At the HSE06 level, rhombohedral Ru2CoAl4 (space group R-3m, No. 166) (-2% uniaxial strain along [11-20]) shows a volume per atom of 13.9 A^3/atom.
According to MS1, SrAg2S2 (space group P-3m1) has a volume per atom of 22.5 A^3/atom.
According to PET-OMat-S (machine-learned potential), RbKSr2Sb2 (space group P4mm) has a volume per atom of 45.6 A^3/atom.
According to HSE06, tetragonal AgNi2AlO4 (space group I-42m, No. 121) has a volume per atom of 11.9 A^3/atom.
At the r2SCAN level, cubic Cu6SnWSe8 (space group F-43m, No. 216) shows a volume per atom of 22.5 A^3/atom.
At the PET-OMat-S (machine-learned potential) level, cubic Ba2IrZnO6 (space group Fm-3m, No. 225) (remark: not the ground state) shows a volume per atom of 13.8 A^3/atom.
At the HSE06 level, monoclinic PbSb2O6 (space group C2/m, No. 12) shows a volume per atom of 15.3 A^3/atom. As measured, PbSb2O6 (P-31m) has a volume of 14.54 Å³/atom (diffraction).
According to optB88-vdW, rhombohedral MgHgO2 (space group R-3m, No. 166) has a volume per atom of 13.9 A^3/atom.
According to HSEsol, monoclinic Cu2MnGeSe3Te (space group Cm, No. 8) has a volume per atom of 23.2 A^3/atom.
At the r2SCAN level, CsSnFBr2 (space group P21/m) shows a volume per atom of 31.9 A^3/atom.
According to r2SCAN, rhombohedral In3AlAs3P (space group R3m, No. 160) has a volume per atom of 26.3 A^3/atom.
At the r2SCAN level, tetragonal Mg2Sc2Cu3Zn (space group P-4m2, No. 115) shows a volume per atom of 16.3 A^3/atom.
According to r²SCAN+D3(BJ), Ba2OsO6 (space group P-3m1) has a volume per atom of 14.1 A^3/atom.
According to PBEsol, Hf4Fe (space group I4/m) (at 6 GPa) has a volume per atom of 18.0 A^3/atom.
At the optB86b-vdW level, rhombohedral RaNiBr6 (space group R-3m, No. 166) shows a volume per atom of 28.6 A^3/atom.
According to PBEsol, tetragonal BaNiPF (space group P4/nmm, No. 129) (+1.6% biaxial strain in the (001) plane) has a volume per atom of 18.4 A^3/atom.
According to GFN1-xTB (tight binding), orthorhombic Al3P2As (space group Imm2, No. 44) (at 1 GPa) has a volume per atom of 21.1 A^3/atom.
According to r²SCAN+rVV10, trigonal VTi2SiC4 (space group P3m1, No. 156) has a volume per atom of 11.9 A^3/atom.
According to HSE06, NbMn4In (space group F-43m) has a volume per atom of 18.0 A^3/atom.
At the HSE06 level, orthorhombic VGe3S8 (space group Immm, No. 71) (remark: not the ground state; doubtful) shows a volume per atom of 19.2 A^3/atom.
According to HSE06, monoclinic InScGaAl2N5 (space group Cm, No. 8) has a volume per atom of 12.2 A^3/atom.
At the r²SCAN+SOC level, monoclinic BaSI (space group C2/m, No. 12) shows a volume per atom of 37.2 A^3/atom.
At the HSE06 level, tetragonal V2Co (space group I4/mcm, No. 140) shows a volume per atom of 12.2 A^3/atom.
At the HSE06 level, Rb2AgNbO4 (space group I-42m) shows a volume per atom of 21.0 A^3/atom.